Simulation summary

Calculations on rubidium lithium oxide (RbLiO) (space group P4/nmm, tetragonal) with HSE06 hybrid DFT yield an atomic volume of 17.0 Å3/atom. Measurements on RbLiO (Pnma) find a volume of 17.11 Å³/atom (diffraction).

With r²SCANh, we obtain for Be<sub>7</sub>Zn<sub>7</sub>AgTlS<sub>16</sub> (space group P1, triclinic) an atomic volume of 17.7 Å3/atom.

Calculations on Ta<sub>16</sub>Ca<sub>7</sub>PoO<sub>48</sub> (space group Pm, monoclinic) with r²SCANh yield an atomic volume of 12.6 Å3/atom.

With r2SCAN meta-GGA, we obtain for silver chromium vanadium fluoride (Ag<sub>8</sub>CrV<sub>7</sub>F<sub>48</sub>) (space group C2/m, monoclinic) an atomic volume of 14.4 Å3/atom.

Calculations on In<sub>4</sub>CuSbF<sub>20</sub> (space group P-1, triclinic) with HSE06+D3 yield an atomic volume of 14.7 Å3/atom.

With r2SCAN meta-GGA, we obtain for NiIrGa<sub>3</sub> intermetallic (space group P3m1, trigonal) an atomic volume of 14.8 Å3/atom.

Calculations on bismuth scandium tin oxide (BiScSnO<sub>6</sub>) (space group P4<sub>2</sub>nm, tetragonal) with r²SCAN+rVV10 yield an atomic volume of 12.6 Å3/atom.

Calculations on ordered Cd<sub>0.0625</sub>Zn<sub>0.9375</sub> (space group P-6m2, hexagonal) with r2SCAN meta-GGA yield an atomic volume of 15.1 Å3/atom.

Calculations on rubidium niobium oxide (Rb<sub>4</sub>Nb<sub>9</sub>O<sub>16</sub>) (space group Fmm2, orthorhombic) with r2SCAN meta-GGA yield an atomic volume of 14.1 Å3/atom.

Calculations on Os<sub>3</sub>As<sub>2</sub>S<sub>4</sub> (space group P2<sub>1</sub>/c, monoclinic) with r2SCAN meta-GGA yield an atomic volume of 15.9 Å3/atom.

With HSE06 hybrid DFT, we obtain for KTiO<sub>4</sub>H<sub>3</sub> (space group R-3, rhombohedral) an atomic volume of 13.7 Å3/atom.

With HSE06 hybrid DFT, we obtain for tapiolite-(Mn) (manganese(II) tantalate) an atomic volume of 11.8 Å3/atom. In experiments on MnTa2O6 (Pbcn), the volume is 11.71 Å³/atom (diffraction).